Calculated properties

[DFT (PBE)] MoReS2Se2 in Pm: average DOS within approximately ±0.4 eV of the Fermi level = 0.183 states/eV per atom
[PW91] strontium lead silicide SrPb2Si2 in P-3m1: average DOS within approximately ±0.2 eV of the Fermi level = 0.270 states/eV per atom
[DFT (PBEsol)] scheelite-type YAsO4 in I41/a: elastic tensor component C13 = 98.38 GPa, elastic tensor component C33 = 225.0 GPa, elastic tensor component C44 = 67.46 GPa, Poisson's ratio (Hill) = 0.298, longitudinal wave velocity of the polycrystalline aggregate = 6.828 km s⁻¹, transverse elastic wave velocity in the polycrystal = 3.665 km s⁻¹
[DFT (PBEsol)] La2NiAlO6 in P4/mmm: ΔHf = -2.86 eV per atom
[DFT (PBEsol)] Zr2P2ClBr, free-standing 2D crystal (remark: doubtful): VBM depth below vacuum = 4.11 eV
[DFT (PBEsol)] BaSrTi2O6 in Cm, -1.6% biaxial strain in the (010) plane: longest center-to-vertex distance in the Ba coordination polyhedron = 2.834 Å, out-of-plane strain ε⊥ for the (010) orientation = 0.877 %
[r2SCAN meta-GGA] intermetallic Ag2CuAl9 in P4/mmm: cell length a = 3.985 Å, c = 11.97 Å, ρ_calc = 4.561 g/cc, avg. NN distance rNN = 2.784 Å, shortest Ag–neighbor distance in the first coordination shell = 2.818 Å, longest center-to-vertex distance in the Ag coordination polyhedron = 2.859 Å
[DFT (PBEsol)] intermetallic CoMnNi in P3m1 (remark: doubtful): ΔHf = 0.04 eV per atom
[CHGNet 0.3.0 (machine-learned potential)] magnesium zinc oxide MgZn2O3 in P3m1: shear modulus (VRH average) = 30.41 GPa, aggregate Young's modulus Y (VRH) = 83.72 GPa, elastic tensor component C11 = 172.6 GPa, elastic tensor component C12 = 88.10 GPa, elastic tensor component C13 = 77.10 GPa, elastic tensor component C33 = 186.7 GPa
[DFT (PBE)] gallium aluminum nitride Ga3AlN4 in Cm, biaxial ε∥ = +2%, (001) plane: volume = 11.8 A^3/atom
[DFT (PBEsol)] strontium rhodium niobium oxide Sr4RhNbO8 in C2/m: volume = 13.9 A^3/atom
[r2SCAN+rVV10] GeSi2C3 in P3m1: average DOS within approximately ±0.2 eV of the Fermi level = 0.145 states/eV per atom
[r2SCAN meta-GGA] copper chromium titanium sulfide CuCrTiS4 in Ima2: largest atomic spin magnetic moment = 2.911 Bohr magnetons
[DFT (PBE)] titanium molybdenum silicide Ti3MoSi8 in C222: computed band gap = 0.00 eV
[DFT (PBE)] manganese tin oxide Mn3SnO in P-4m2: volume = 14.6 A^3/atom
[SevenNet-l3i5 (machine-learned potential)] indium gallium aluminum phosphide In2Ga2Al3P7 in I-4m2, -3% strain applied along the [001] axis: strain energy Es = 4.400 meV/atom, applied uniaxial stress (σ > 0 for tension) = -2.026 GPa
[GLLB-SC] Mg2PBr in R3m, -3% biaxial strain in the (11-20) plane, other dimensions held: average electron effective mass = 0.28 m0
[HSE06 hybrid DFT] SnPbSeTe in R3m: computed band gap = 0.61 eV
[DFT (PBEsol)] BaSrInBiSe6 in F-43m: average DOS within approximately ±0.2 eV of the Fermi level = 0.673 states/eV per atom
[PW91] Ga2Te2ClI, free-standing 2D crystal, biaxial strain ε∥ = +3% (remark: doubtful): E_vac − E_CBM = 4.39 eV
[DFT (PBE)] hexagonal cesium magnesium chloride in P63/mmc: minimum optical phonon frequency ω_min at the Γ point (imaginary modes negative) = 30.05 cm-1, relative permittivity εr (electronic contribution, averaged over directions) = 2.624, mean long-wavelength refractive index = 1.620, ne − no = 0.017
[DFT (PBEsol)] HfTe2I2, sheet (remark: without LO-TO splitting): top zone-centre optical mode = 220 cm-1
[MACE-MPA-0 (machine-learned potential)] indium gallium scandium nitride In2GaScN4 in Pm: ΔHf = -0.48 eV per atom
[DFT (PBEsol)] anatase hafnia (remark: doubtful): shear modulus (VRH average) = 46.45 GPa, aggregate Young's modulus Y (VRH) = 128.9 GPa, Poisson's ratio (Hill) = 0.387, longitudinal wave velocity of the polycrystalline aggregate = 5.493 km s⁻¹, transverse elastic wave velocity in the polycrystal = 2.356 km s⁻¹, Debye temperature ΘD from the average sound velocity = 329.5 K; vs lab value: HfO2 (P21/c): shear modulus 109.2 GPa (powder, sonic resonance at room temperature), Debye temperature 484 K (polycrystal, from elastic constants, from sonic-resonance elastic moduli); HfO2 (monoclinic, P21/c): Young's modulus 240 GPa (298 K); HfO2 (phase not stated): Poisson's ratio 0.25 (bulk value)